Simulation summary

With r²SCAN, we obtain for IrNiO$_{4}$ (space group Cmmm, #65) a largest local moment of 1.47 μB, a magnetization of 0.00 T, an abs((N_↑ − N_↓)/(N_↑ + N_↓)) at E$_{F}$ of 0.00 % and a lowest energy among non-FM spin configurations, referenced to FM of -16 meV per magnetic atom.
Calculations on Mn$_{5}$Zn$_{6}$Ge$_{3}$N$_{14}$ (space group P3, #143) with r²SCAN yield a largest local moment of 3.51 μB, a magnetization of 0.00 T, an abs((N_↑ − N_↓)/(N_↑ + N_↓)) at E$_{F}$ of 0.00 % and a lowest energy among non-FM spin configurations, referenced to FM of -40 meV per magnetic atom.
With r²SCAN, we obtain for Pd$_{2}$Fe$_{3}$ (space group P4/mmm, #123) a largest local moment of 3.30 μB, a magnetization of 1.71 T, an abs((N_↑ − N_↓)/(N_↑ + N_↓)) at E$_{F}$ of 63 % and a lowest energy among non-FM spin configurations, referenced to FM of 25 meV per magnetic atom.
With r2SCAN+U, we obtain for CrPtLiO$_{4}$ (space group P4$_{1}$22, #91) a largest local moment of 2.43 μB, a magnetization of 0.00 T and a lowest energy among non-FM spin configurations, referenced to FM of -13 meV per magnetic atom.
With r²SCAN, we obtain for Fe6Ga2B (space group P-62m) a largest local moment of 2.70 μB, a magnetization of 1.68 T, an abs((N_↑ − N_↓)/(N_↑ + N_↓)) at E$_{F}$ of 71 % and a lowest energy among non-FM spin configurations, referenced to FM of 42 meV per magnetic atom.
With r2SCAN+U, we obtain for SnMnSiO$_{6}$ (space group P312, #149) a largest local moment of 2.54 μB, a magnetization of 0.00 T and a lowest energy among non-FM spin configurations, referenced to FM of -2 meV per magnetic atom.
With r²SCAN, we obtain for ordered NaW$_{0.5}$Mo$_{0.5}$O$_{3}$ (space group Fm$\bar{3}$m, #225) (remark: the magnetic order is undecided) a largest local moment of 0.18 μB, a magnetization of 0.04 T and an abs((N_↑ − N_↓)/(N_↑ + N_↓)) at E$_{F}$ of 13 %.
With r²SCAN, we obtain for Mn2AlHfSiN5 (space group P21) a largest local moment of 3.84 μB, a magnetization of 0.00 T and a lowest energy among non-FM spin configurations, referenced to FM of -185 meV per magnetic atom.
Calculations on CrLi$_{3}$F$_{6}$ (space group R3, #146) with HSE yield a largest local moment of 2.43 μB, a magnetization of 0.35 T and a lowest energy among non-FM spin configurations, referenced to FM of 0.0 meV per magnetic atom.
With r2SCAN+U, we obtain for iron metagermanate (FeGeO$_{3}$) (space group Pmma, #51) a largest local moment of 3.43 μB, a magnetization of 0.00 T and a lowest energy among non-FM spin configurations, referenced to FM of -5 meV per magnetic atom.
Calculations on V$_{3}$HfO$_{6}$ (space group P1, #1) with r2SCAN+U (remark: the magnetic order is undecided) yield a largest local moment of 1.87 μB and a magnetization of 0.00 T.
With r2SCAN+U, we obtain for UMnPb$_{2}$O$_{6}$ (space group R3, #146) a largest local moment of 4.18 μB, a magnetization of 0.40 T and a lowest energy among non-FM spin configurations, referenced to FM of 1.4 meV per magnetic atom.
With r2SCANh, we obtain for MnV2O6 (space group P42/mnm) a largest local moment of 2.66 μB, a magnetization of 0.68 T and a lowest energy among non-FM spin configurations, referenced to FM of 8 meV per magnetic atom.
Calculations on 1T-chromium ditelluride with r²SCAN (remark: the magnetic order is undecided) yield a largest local moment of 2.98 μB, a magnetization of 0.37 T, an abs((N_↑ − N_↓)/(N_↑ + N_↓)) at E$_{F}$ of 27 % and a lowest energy among non-FM spin configurations, referenced to FM of 2 meV per magnetic atom. Measurements on it find a saturation moment per atom of 0.7 μB (magnetisation).
With r²SCAN, we obtain for TiFeSr$_{2}$O$_{6}$ (space group Fm$\bar{3}$m, #225) a largest local moment of 3.24 μB, a magnetization of 0.00 T, an abs((N_↑ − N_↓)/(N_↑ + N_↓)) at E$_{F}$ of 0.00 % and a lowest energy among non-FM spin configurations, referenced to FM of -27 meV per magnetic atom.
With r²SCAN, we obtain for Co$_{3}$Fe (space group P6$_{3}$/mmc, #194) a largest local moment of 2.94 μB, a magnetization of 2.17 T, an abs((N_↑ − N_↓)/(N_↑ + N_↓)) at E$_{F}$ of 78 % and a lowest energy among non-FM spin configurations, referenced to FM of 127 meV per magnetic atom.
Calculations on Mn$_{3}$Pb$_{9}$O$_{16}$ (space group P$\bar{4}$n2, #118) with r2SCAN+U yield a largest local moment of 2.68 μB, a magnetization of 0.00 T and a lowest energy among non-FM spin configurations, referenced to FM of -1 meV per magnetic atom.
With r2SCAN+U, we obtain for CrSrF$_{4}$ (space group I4/mcm, #140) (remark: the magnetic order is undecided) a largest local moment of 3.07 μB, a magnetization of 0.53 T and a lowest energy among non-FM spin configurations, referenced to FM of 0.0 meV per magnetic atom.
Calculations on TiMnPbBaO$_{6}$ (space group R3m, #160) with r2SCAN+U yield a largest local moment of 2.56 μB, a magnetization of 0.00 T and a lowest energy among non-FM spin configurations, referenced to FM of -9 meV per magnetic atom.
With r²SCAN, we obtain for Zn$_{2}$CoTa (space group Fm$\bar{3}$m, #225) a largest local moment of 1.60 μB, a magnetization of 0.00 T, an abs((N_↑ − N_↓)/(N_↑ + N_↓)) at E$_{F}$ of 0.00 % and a lowest energy among non-FM spin configurations, referenced to FM of -107 meV per magnetic atom.
Calculations on ordered Ba$_{0.5}$Sr$_{0.5}$ThV$_{2}$O$_{6}$ (space group Pm, #6) with r²SCAN yield a largest local moment of 1.43 μB, a magnetization of 0.00 T and a lowest energy among non-FM spin configurations, referenced to FM of -26 meV per magnetic atom.
With r2SCAN+U, we obtain for CoCsO$_{2}$ (space group Cmcm, #63) a largest local moment of 1.72 μB, a magnetization of 0.00 T and a lowest energy among non-FM spin configurations, referenced to FM of -64.3 meV per magnetic atom. Experimentally, CoCsO2 (Cmce) has an ordered moment of 2.628 μB (for Co, 300 K, neutron powder diffraction).
With HSE, we obtain for Al$_{4}$MnP$_{4}$Se (space group R3m, #160) a largest local moment of 4.28 μB, a magnetization of 0.00 T and a lowest energy among non-FM spin configurations, referenced to FM of -74 meV per magnetic atom.
With r²SCAN, we obtain for ordered CaGdTiTa$_{0.75}$Nb$_{0.25}$O$_{7}$ (space group P2/m, #10) a largest local moment of 6.83 μB, a magnetization of 0.00 T and a lowest energy among non-FM spin configurations, referenced to FM of -1 meV per magnetic atom.
Calculations on Ti$_{2}$B$_{3}$O$_{8}$ (space group C2, #5) with r2SCAN+U yield a largest local moment of 0.63 μB and a magnetization of 0.00 T.
With r²SCAN, we obtain for Mn2Fe3Co4 (space group I4/mmm) a largest local moment of 3.41 μB, a magnetization of 0.00 T, an abs((N_↑ − N_↓)/(N_↑ + N_↓)) at E$_{F}$ of 0.00 % and a lowest energy among non-FM spin configurations, referenced to FM of -46 meV per magnetic atom.
With r2SCAN+U, we obtain for ZnFe2O3 (space group F222) a largest local moment of 3.29 μB, a magnetization of 0.00 T and a lowest energy among non-FM spin configurations, referenced to FM of -122 meV per magnetic atom.
With r²SCAN, we obtain for In$_{3}$Bi$_{2}$O$_{8}$ (space group C2/m, #12) (remark: the magnetic order is undecided) a largest local moment of 0.10 μB, a magnetization of 0.04 T and an abs((N_↑ − N_↓)/(N_↑ + N_↓)) at E$_{F}$ of 18 %.
Calculations on Ti7O13 (space group P-1) with r2SCAN+U (remark: the magnetic order is undecided) yield a largest local moment of 0.58 μB, a magnetization of 0.05 T and a lowest energy among non-FM spin configurations, referenced to FM of -3 meV per magnetic atom.
Calculations on Sr2InIrO6 (space group C2/m) with r²SCAN yield a largest local moment of 0.82 μB, a magnetization of 0.00 T and a lowest energy among non-FM spin configurations, referenced to FM of -16 meV per magnetic atom.
With r²SCAN, we obtain for Al$_{3}$Co$_{2}$Mn (space group P4/mmm, #123) a largest local moment of 2.80 μB, a magnetization of 0.00 T, an abs((N_↑ − N_↓)/(N_↑ + N_↓)) at E$_{F}$ of 0.00 % and a lowest energy among non-FM spin configurations, referenced to FM of -17.9 meV per magnetic atom.
With r²SCAN, we obtain for Ga$_{3}$Ni$_{8}$ZrMg$_{3}$Ge (space group Pm$\bar{3}$m, #221) (remark: the magnetic order is undecided) a largest local moment of 0.19 μB, a magnetization of 0.00 T, an abs((N_↑ − N_↓)/(N_↑ + N_↓)) at E$_{F}$ of 0.00 % and a lowest energy among non-FM spin configurations, referenced to FM of -1 meV per magnetic atom.